| Formula | Symmetry | System | Method | Result | measured |
|---|---|---|---|---|---|
| tetragonal zirconium oxide | - | - | HSE06@PBE | theoretical E$_g$ (direct) 6.237 eV | ZrO2 (tetragonal, P42/nmc): smallest direct gap = 5.87 eV (film, nanostructure, 5 nm layers in Al2O3 nanolaminate, Al2O3 absorption subtracted, optical transmission and reflection) |
| CsO3Cl | R3m | +1.5% biaxial strain in the (11-20) plane | PBE0@PBE | theoretical E$_g$ (direct) 7.857 eV | - |
| trigonal ZnCdS$_2$ | P3m1 | - | PBE+SOC | theoretical E$_g$ (direct) 1.415 eV | - |
| hexagonal MoSSe | P$\bar{6}$m2 | +2.25% [1$\bar{1}$00]/[0001] shear strain | WC | theoretical E$_g$ (direct) 0.813 eV | - |
| tetragonal barium dioxide | - | uniaxially strained by +3% along [110] | HSE06@PBE | theoretical E$_g$ (direct) 3.833 eV | - |
| rhombohedral SnTiMn$_2$O$_6$ | R3 | - | DFT-HSE06 | theoretical E$_g$ (direct) 2.807 eV; largest local magnetic moment (spin contribution) 4.547 μ_B | - |
| rhombohedral Al$_4$AsSb$_3$ | R3m | (0001)-plane biaxial strain: +2% | DFT-PBE | theoretical E$_g$ (direct) 0.281 eV | - |
| orthorhombic HfGeSi$_2$O$_8$ | Pmmm | uniaxially strained by +2.4% along [100] | DFT-PBE | theoretical E$_g$ (direct) 1.572 eV | - |
| ScAl2BAs4 | P3m1 | - | DFT-PBEsol | theoretical E$_g$ (direct) 0.225 eV | - |
| calcite-type gallium orthoborate | R$\bar{3}$c | (0001)-plane biaxial strain: +3% | DFT (LDA) | theoretical E$_g$ (direct) 3.047 eV | - |
| orthorhombic Al$_2$B$_2$N$_3$As | Pmm2 | - | HSE06@PBE | theoretical E$_g$ (direct) 1.634 eV | - |
| monoclinic MoCrO$_6$ | P2$_1$/m | under biaxial strain of -2.25% in the (001) plane, other dimensions fixed | rev-vdW-DF2 | theoretical E$_g$ (direct) 1.599 eV | - |
| rhombohedral SnSrS$_3$ | R3m | 4.5 GPa | DFT-PBE | theoretical E$_g$ (direct) 0.809 eV | - |
| ZrSSe | - | ultrathin sheet | DFT-PBE | theoretical E$_g$ (direct) 1.244 eV | - |
| orthorhombic strontium zirconium oxide (SrZrO$_3$) | Imma | same cell size and shape as SrRuO$_3$ | DFT-PBE | theoretical E$_g$ (direct) 3.859 eV | - |
| tetragonal PbTiO3 | P4mm | - | HSE03 | theoretical E$_g$ (direct) 3.305 eV | - |
| PbI2 | P42/mnm | - | DFT-HSE06 | theoretical E$_g$ (direct) 2.898 eV | PbI2 (hexagonal, P-3m1): band gap = 2.32 eV (298 K) |
| Ga2ScN3 | P3m1 | on the lattice of Ga2AlN3 | GW (G0W0 from PBE) | theoretical E$_g$ (direct) 3.857 eV | - |
| triclinic Au$_2$AgLiCl$_8$ | P$\bar{1}$ | - | HSE06@PBE | theoretical E$_g$ (direct) 2.494 eV | - |
| perovskite barium metastannate | - | uniaxially strained by -1% along [111] | DFT-PBE | theoretical E$_g$ (direct) 1.384 eV | unstrained BaSnO3 (cubic perovskite, Pm-3m): smallest direct gap = 3.57 eV (single crystal, 300 K, STEM-EELS) |
| ScInGaAlS6 | R3 | - | GW (G0W0 from PBE) | theoretical E$_g$ (direct) 2.635 eV | - |
| trigonal Sc$_2$Ge$_2$Te$_5$ | P$\bar{3}$m1 | (0001)-plane biaxial strain: +1% | DFT (LDA) | theoretical E$_g$ (direct) 0.726 eV | - |
| trigonal ZrHfS$_4$ | P$\bar{3}$m1 | (0001)-plane biaxial strain: +4.5% | GW (G0W0 from PBE) | theoretical E$_g$ (direct) 2.161 eV | - |
| orthorhombic calcium chromite (CaCr$_2$O$_4$) | Imma | - | PBEsol+U | theoretical E$_g$ (direct) 2.935 eV | - |
| hexagonal titanium orthosilicate (TiSiO$_4$) | P6$_3$mc | same cell size and shape as SnSiO$_4$ | PBE0+D3(BJ)-ATM | theoretical E$_g$ (direct) 6.086 eV | - |
| rhombohedral ZnMg$_6$O$_7$ | R$\bar{3}$m | under biaxial strain of +1% in the (11$\bar{2}$0) plane, other dimensions fixed | DFT-PBE | theoretical E$_g$ (direct) 3.162 eV | - |
| antifluorite Rb2S | Fm-3m | -3% biaxial strain in the (001) plane, other dimensions held | HSE06@PBE | theoretical E$_g$ (direct) 3.463 eV | - |
| trigonal Zn$_2$MgTe$_3$ | P3m1 | (11$\bar{2}$0)-plane biaxial strain: +1.6% | HSE06@PBE | theoretical E$_g$ (direct) 1.938 eV | - |
| CuCoTiO4 | Imma | -1.5% biaxial strain in the (001) plane | vdW-DF-C09 | theoretical E$_g$ (direct) 0.576 eV | - |
| monoclinic Si$_3$GeO$_8$ | C2 | - | PBE0@PBE | theoretical E$_g$ (direct) 7.516 eV | - |
| cubic titanium(IV) oxide (TiO$_2$) | Fd$\bar{3}$m | (001)-plane biaxial strain: +2.4% | LAK | theoretical E$_g$ (direct) 3.649 eV | unstrained TiO2 (anatase, I41/amd): smallest direct gap = 3.5 eV |
| cubic Ta$_2$LiRbO$_6$ | Fm$\bar{3}$m | 5 GPa | HSE06@PBE | theoretical E$_g$ (direct) 4.038 eV | - |